matlockite-type ClOSm | HSE06 | largest single-site spin moment (m$_{max}$) 4.887 Bohr magnetons
Al$_2$GeNi$_9$ [P4/mmm, #123], biaxially strained by +2.25% in the (100) plane | PBE | largest single-site spin moment (m$_{max}$) 0.000 Bohr magnetons
NiO$_4$W [P2/c, #13], ferromagnetic (001) planes stacked antiferromagnetically | PBEsol | largest single-site spin moment (m$_{max}$) 1.454 Bohr magnetons | ΔE relative to the ferromagnetic (FM) start -18.01 meV per Ni atom; vs observed: NiO4W (P2/c): ordered moment 2.25 μB (for Ni, by neutron diffraction, on a single crystal)
ScCrO3 [P4mm], at 3 GPa | WC | largest single-site spin moment (m$_{max}$) 2.136 Bohr magnetons; vs observed: ScCrO3 (Pnma) at ambient pressure: ordered moment 2.7 μB (for Cr, 1.5 K, neutron powder diffraction)
hexagonal Gd2O3 [P-3m1] | PBE | largest single-site spin moment (m$_{max}$) 6.882 Bohr magnetons
AlN$_4$Ti$_3$ [Pm-3m, #221], cell parameters taken from Sc$_3$AlN$_4$ | PBEsol | largest single-site spin moment (m$_{max}$) 0.000 Bohr magnetons
MnZnSb2O7 [C2], +0.8% uniaxial strain along [010] | r2SCAN | largest single-site spin moment (m$_{max}$) 4.539 Bohr magnetons | E$_{strained}$ − E$_{unstrained}$ 0.049 meV/atom | uniaxial stress (tension positive) 0.284 GPa
CaF$_6$MnSr [Aea2, #41] | r2SCAN | largest single-site spin moment (m$_{max}$) 4.620 Bohr magnetons
orthorhombic FeSe [Cmme, #67], biaxially strained by +1.5% in the (001) plane | HSE06 | largest single-site spin moment (m$_{max}$) 3.202 Bohr magnetons
CoCr$_2$FeO$_6$ [R3, #146] | r2SCAN | largest single-site spin moment (m$_{max}$) 3.877 Bohr magnetons
As$_2$EuRh$_2$ [I4/mmm, #139], cell parameters taken from EuFe$_2$As$_2$ | PW91 | largest single-site spin moment (m$_{max}$) 6.603 Bohr magnetons
alpha-Br$_3$Ti | vdW-DF2 | largest single-site spin moment (m$_{max}$) 0.918 Bohr magnetons